orthorhombic K4Au2PBi (space group Amm2), +2% strain along [100], no Poisson relaxation; DD-r2SCANH; computed smallest direct gap 1.860 eV
trigonal ordered Ga0.75Al0.25Te0.25Se0.75 (space group P3m1), (0001) in-plane biaxial strain of +1.5%; HSE06+D3; computed smallest direct gap 1.075 eV; E_strain 3.717 meV/atom; mean in-plane stress σ∥ (positive = tensile) 1.564 GPa
tetragonal ordered Ag3Ta0.5Nb0.5S4 (space group P-4m2); r2SCAN; computed smallest direct gap 1.974 eV
monoclinic hexachlorobenzene (C6Cl6) (space group P21/c); rVV10; computed smallest direct gap 3.114 eV
trigonal PbSbAsO6 (space group P312); LMBJ; computed smallest direct gap 3.895 eV
rhombohedral Sr2NaO2I (space group R-3m), constrained to the Sr2AgO2I lattice; r2SCAN; computed smallest direct gap 2.137 eV
tetragonal Sr3MgZr4O12 (space group P-42m); CAM-B3LYP; computed smallest direct gap 8.601 eV
SbNS2Cl6 (space group Immm); rev-vdW-DF2; computed smallest direct gap 1.135 eV
hexagonal ordered Cs2Rb0.5K0.5P (space group P-62m); HSE06; computed smallest direct gap 0.813 eV
triclinic C20H18N4 (space group P-1); LDA; computed smallest direct gap 1.753 eV
monoclinic C14H10N2 (space group P21/c), pressurized to 0.5 GPa; HSE06+D3(BJ); computed smallest direct gap 3.411 eV
rhombohedral cadmium telluride (CdTe) (space group R-3m); HSE06+D3(BJ); computed smallest direct gap 1.476 eV [expt.: CdTe (cubic, F-43m): band gap = 1.45 eV]
orthorhombic CH2ClI (space group Pna21), pressurized to 4 GPa; PBEsol+D3(BJ); computed smallest direct gap 2.938 eV
K4Pt2Te3Se (space group Cm), +1.6% biaxial strain in the (100) plane, other dimensions held; r2SCANh; computed smallest direct gap 1.968 eV
beta-cristobalite SiO2 (space group I-42d); PBEsol+D3(BJ); computed smallest direct gap 5.968 eV [expt.: SiO2 (P42/mnm): optical gap = 8.75 eV (single crystal, 290 K, optical absorption threshold)]
monoclinic gallium dibromide (GaBr2) (space group C2/m); r2SCAN; computed smallest direct gap 2.886 eV
monoclinic C8H18N2Te4 (space group C2/m); HSE06+D3(BJ); computed smallest direct gap 1.737 eV; hole conductivity effective mass (directional harmonic mean) 1.002 m_e
monoclinic As2SeS2O2 (space group C2/c); HSE06+D3(BJ); computed smallest direct gap 1.868 eV
tetragonal ordered CaMgSi0.75Ge0.25 (space group I4mm), (001) biaxial strain, ε∥ = +1.5%, ε⊥ = 0; HSE06; computed smallest direct gap 0.505 eV; E_strain 4.185 meV/atom; mean in-plane stress σ∥ (positive = tensile) 1.730 GPa
orthorhombic La4NiO8 (space group Cmmm); HSE06; computed smallest direct gap 2.121 eV
cubic LiLuNiSi (space group F-43m); PBEsol; computed smallest direct gap 1.090 eV
GeBiSbTe4, sheet, +1.2% biaxial strain in its plane; HSE06; computed smallest direct gap 0.731 eV; E_strain 1.981 meV/atom; avg. in-plane σ2D (tension > 0) 1.264 N/m
monoclinic In2AlTeSe2 (space group Cm); HSE06+D3; computed smallest direct gap 1.561 eV
triclinic C10H10O4Te2 (space group P-1); DD-r2SCANH; computed smallest direct gap 4.903 eV
Cd2Hg2STe3 (space group P3m1), -1% biaxial strain in the (0001) plane; PBE0-1/3+SOC; computed smallest direct gap 1.011 eV; E_strain 1.611 meV/atom; mean in-plane stress σ∥ (positive = tensile) -0.809 GPa
monoclinic ordered GeZr0.5Ti0.5O3 (space group Pm); PBEsol; computed smallest direct gap 2.694 eV
C7H5NS5 (space group P-1), -1% uniaxial strain along [100]; HISS; computed smallest direct gap 2.167 eV
monoclinic Sr2CaBr6 (space group C2/m), uniaxial strain ε = +0.75% along [001]; r2SCAN+D3(BJ); computed smallest direct gap 4.921 eV
trigonal Zr2SnS6 (space group P-3m1); CAM-B3LYP; computed smallest direct gap 5.285 eV
trigonal Hf4SnS6Se4 (space group P3m1), pressurized to 0.5 GPa; HSE06; computed smallest direct gap 2.078 eV
orthorhombic Cu2HgSnSe2S2 (space group Fmm2), (001) in-plane biaxial strain of +1.6%; HSE06; computed smallest direct gap 0.539 eV
Hg2Mg3Te5 (space group R3m); HSE06; computed smallest direct gap 1.210 eV